First-principles data

Crystal & Space group & Case & measured & Theory & Remark & Result \\
\hline
trigonal AlSrGeH & P3m1 & - & - & DFT (PBE) & - & density 3.98 g/cm³; energy above competing phases -55 meV/atom; cohesive energy 3.27 eV/atom \\
rhombohedral In2Ca4Te5 & R-3m & - & - & HSE06 hybrid DFT & - & computed least direct gap 1.50 eV \\
YScB8 & P4/mbm & - & - & r2SCAN meta-GGA & - & bulk modulus 183 GPa \\
trigonal Cr3TeI7 & P3m1 & - & - & r2SCAN+rVV10 & - & volume 32.4 Å³/atom \\
hexagonal CaBaSb & P-62m & - & - & r2SCAN+rVV10 & - & energy of formation -1.06 eV/atom \\
tetragonal In3LiAs2Se2 & P-4m2 & - & - & HSE06 hybrid DFT & - & computed least direct gap 1.10 eV \\
rhombohedral NaNO3 & R3m & - & NaNO3 (nitratine, R-3c): shear modulus = 12 GPa (single crystal, 298 K, isotropic average) & DFT (PBE) & - & shear modulus 8.7 GPa; Young's modulus 23 GPa \\
YPtCl7 & R3 & - & - & r2SCAN+D4 & - & volume 27.7 Å³/atom \\
orthorhombic Bi3Au2Pd & Cmcm & - & - & r2SCAN meta-GGA & - & volume 23.6 Å³/atom \\
β-PbLi & - & - & volume = 21.84 Å³/atom (diffraction) & r2SCAN meta-GGA & - & volume 22.2 Å³/atom \\
NaGaSiS4 & I222 & - & - & HSEsol & - & net moment 0.00 μB/atom \\
orthorhombic NiZnF4 & Cmmm & - & - & r2SCAN meta-GGA & - & shear modulus 40 GPa; Young's modulus 107 GPa \\
monoclinic SrB2O4 & C2 & - & - & r2SCAN+rVV10 & - & computed band gap 5.65 eV \\
orthorhombic Tc2ZrSi & Pnma & NM calculation & - & r2SCAN meta-GGA & - & volume 15.7 Å³/atom \\
orthorhombic AuCsO & Pnma & - & AuCsO (tetragonal, KAgO type, I-4): density = 7.21 g/cm³ (X-ray) & r2SCAN+rVV10 & - & density 6.73 g/cm³; energy above competing phases 48 meV/atom; cohesive energy 3.39 eV/atom \\
monoclinic BeCuBa3O5 & P2_1/m & - & - & r2SCAN meta-GGA & - & volume 18.0 Å³/atom \\
hexagonal AlCsF4 & P-62m & - & - & r2SCAN meta-GGA & - & density 4.08 g/cm³; energy above competing phases -15 meV/atom; cohesive energy 4.94 eV/atom \\
monoclinic FeCaF5 & C2/c & - & - & r2SCAN+U & the crystal is unstable & energy to give off F2 5.65 eV per molecule \\
hexagonal Sn3Zn3La2Sr & P6_3/mcm & - & - & r2SCAN meta-GGA & - & net moment 0.08 μB/atom \\
(SCl3)(BrCl4) & Cm & - & - & r2SCAN+D4 & - & energy of formation -0.19 eV/atom \\
CsYCuSe3 & Cmcm & - & - & r2SCAN+rVV10 & - & share of Se p in the states at the Fermi level 69 % \\
monoclinic GaTl3F6 & C2/c & - & - & DFT (PBE) & - & volume 19.1 Å³/atom \\
Ti5Al3N & P63/mcm & - & - & r2SCAN meta-GGA & - & energy of formation -0.70 eV/atom \\
monoclinic BiNaO2 & C2/c & - & - & DFT (PBE) & - & net moment 0.00 μB/atom \\